compound & symmetry & case & method & remark & result & experiment \\
\hline
Hf$_{3}$TiC$_{2}$N$_{2}$ (110) & #99 & 6.8 Å slab & DFT-PBE & - & surface energy 1.46 J/m² & - \\
monoclinic MoO8TiW2 & Cm & nitrogen substitutional on oxygen (site 6 of 8), 12.5% N doping & DFT-PBEsol & - & density of states within about 0.4 eV of the Fermi level 0.202 states/eV per atom & - \\
D022 NbAl$_{3}$ & #139 & point defect $\mathrm{Zr_{Nb}}$, 1 of 9 replaced & DFT-PBEsol & - & substitution energy -0.05 eV & - \\
RhCo & R-3m & (10-11) surface, 4.5 Å film & DFT-PBE & doubtful: it includes the strain energy of another functional's geometry & surface energy 2.34 J/m² & - \\
WS$_{2}$ & #194 & 2D sheet, 3L & rev-vdW-DF2 & - & ionization potential 5.26 eV & WS2 (R3m): ionisation energy = 5.74 eV (film, 1 layer) \\
GeBi$_{2}$Te$_{4}$ & #160 & - & rev-vdW-DF2 & - & calculated band gap 0.29 eV & GeBi2Te4 (alloy, R-3m): band gap = 0.18 eV (10 K, photon-energy-dependent ARPES) \\
hexagonal La$_{2}$O$_{2}$S (11-20) & - & 8.1 Å slab & optB86b-vdW & - & electron affinity 2.02 eV & - \\
BiSbTa2Se8 & - & sheet & HSEsol & doubtful: it includes the strain energy of another functional's geometry & energy of mixing from SbTaSe4 and BiTaSe4 as such sheets 0.882 meV/atom & - \\
Pb$_{2}$FeTaO$_{6}$ & #225 & point defect $\mathrm{Fe_{Ta}}^{×}$, 40-atom supercell & AM05 & not the ground state; doubtful: the moment doesn't fit the electron count, so bands are partly filled on this k-mesh & net spin moment of the cell 22.33 μB; largest spin moment on one atom 3.984 μB & - \\
ZnGeN$_{2}$ & #160 & - & PBE+D3 & doubtful: it includes the strain energy of another functional's geometry & formation energy -0.17 eV per atom & - \\
ZrMoP (10-10) & #189 & 6.0 Å slab & SevenNet-0 (machine-learned potential) & - & surface energy 1.89 J/m² & - \\
GaAlAsSb & #156 & point defect $\mathrm{Sn_{Al}}$, 1 of 9 replaced & SCAN & doubtful: it includes the strain energy of another functional's geometry & substitution energy 1.13 eV & - \\